First-principles data

Li4SnS3O (Cmc21) was studied in r2SCAN, where its computed band gap equals 2.14 eV. Within HSE06@PBE, trigonal ordered WS₀.₅Se₁.₅ (P3m1, No. 156) is found to have a computed band gap of 1.23 eV. tetragonal WTeMo₂O₁₂ (P4, No. 75) ((100) plane strained biaxially by -2.25%) was studied in B3LYP, where its computed band gap equals 2.28 eV. Within HSE06@PBE, NaLiTa2O6 (P4/mmm) is found to have a computed band gap of 4.12 eV. trigonal BaSr₂O₃ (P3̄m1, No. 164) was studied in GW (G0W0@PBE), where its computed band gap equals 4.20 eV. orthorhombic YGa₂InN₄ (Pmm2, No. 25) (keeping the YSc₂InN₄ lattice) was studied in PBE, where its computed band gap equals 0.00 eV. Within PBE, monoclinic Zn₄SSeTe₂ (Pm, No. 6) is found to have a computed band gap of 0.37 eV. Within PBE0@PBE, trigonal W₂MoS₆ (P3m1, No. 156) ((0001) plane strained biaxially by -1.5%) is found to have a computed band gap of 2.23 eV. tetragonal ZnSn₃O₄ (P4mm, No. 99) was studied in PBE+D3(BJ), where its computed band gap equals 0.99 eV. Within GW (G0W0@PBE), antifluorite Li₂O ((110) plane strained biaxially by +3.6%) is found to have a computed band gap of 7.08 eV. Measurements on unstrained Li2O (Fm-3m) find an optical gap of 6.6 eV (optical absorption). Within PBEsol, hexagonal HfSiC₂ (P6₃mc, No. 186) ((101̄0) plane strained biaxially by +1.5%) is found to have a computed band gap of 0.96 eV. Within HSE06@PBE, rhombohedral ordered Al₁.₅Ga₀.₅O₃ (R3̄, No. 148) (ordered R3̄ structure with 29% unlike-atom pairs) is found to have a computed band gap of 6.70 eV. Experiment gives Al1.5Ga0.5O3 (alloy, R-3c) a band gap of 7.88 eV (film, XPS energy-loss onset). tetragonal WGeSi (I4mm, No. 107) was studied in revPBE, where its computed band gap equals 0.00 eV. Within r2SCAN, trigonal MoNbN (P3m1, No. 156) (keeping the TaNbN lattice) is found to have a computed band gap of 0.00 eV. Within WC, rhombohedral CaPdF₆ (R3̄, No. 148) ((0001) plane strained biaxially by -3%) is found to have a computed band gap of 2.17 eV. Within GW (G0W0@PBEsol), monoclinic WMoS₂Te₂ (Cm, No. 8) ((100) plane strained biaxially by +0.75%) is found to have a computed band gap of 1.03 eV. hexagonal SiO₂ (P6₄22, No. 181) was studied in PBE0@PBE, where its computed band gap equals 8.14 eV. In experiments on SiO2 (phase not stated), the band gap is 9.0 eV (300 K). Within optB86b-vdW, AlNbO4 (P-4m2) is found to have a computed band gap of 2.20 eV. Ge2SiN4 (Pm) was studied in r2SCAN, where its computed band gap equals 3.44 eV. Within PBEsol, trigonal ZrTa (P3̄m1, No. 164) is found to have a computed band gap of 0.00 eV. Within PBEsol, monoclinic LuGaAl₂O₆ (C2/m, No. 12) (remark: doubtful) is found to have a computed band gap of 3.34 eV. NiCu3 (Cmmm) (at 4.5 GPa) was studied in vdW-DF-cx, where its computed band gap equals 0.00 eV. Experiment gives Cu0.75Ni0.25 (alloy, Fm-3m) at ambient pressure a band gap of 0 eV (metallic, no gap). Within mBJ, Al2AsSb (P3m1) (+2% biaxial strain in the (0001) plane, other dimensions held) is found to have a computed band gap of 0.83 eV. orthorhombic ordered Ge₀.₅Si₀.₅O₂ (Cmmm, No. 65) (uniaxial strain ε = -1% along [100]) was studied in r2SCAN, where its computed band gap equals 3.47 eV. trigonal Li₂MnN₂ (P3̄m1, No. 164) (uniaxial strain ε = +0.75% along [11̄00]) was studied in HSE06, where its computed band gap equals 1.90 eV. Within PBE, alpha-TeO₂ (P4₁2₁2, No. 92) (uniaxial strain ε = -3.6% along [110]) is found to have a computed band gap of 2.59 eV. In the lab, unstrained TeO2 (P41212) shows a band gap of 3.58 eV (powder, 295 K, diffuse reflectance). Within PBEsol, monoclinic GaAlO₃ (Cm, No. 8) is found to have a computed band gap of 3.19 eV. Experimentally, GaAlO3 (alloy, R-3c) has a band gap of 6.45 eV (film, XPS energy-loss onset). Within GW (G0W0@PBE), trigonal ordered Sn₀.₅Si₀.₅C (P3m1, No. 156) (ε_biax = -2.25% in the (0001) plane, all other strains zero) is found to have a computed band gap of 2.17 eV. Within PBEsol, orthorhombic HfSnTe₄ (Imma, No. 74) is found to have a computed band gap of 0.00 eV. ilmenite-type MnSnO₃ was studied in WC (remark: not the ground state), where its computed band gap equals 0.00 eV. HgCdSe2 (P3m1) was studied in HSE06, where its computed band gap equals 0.64 eV. Within LAK, tetragonal Sn₂CS₂ (I4/mmm, No. 139) is found to have a computed band gap of 0.00 eV.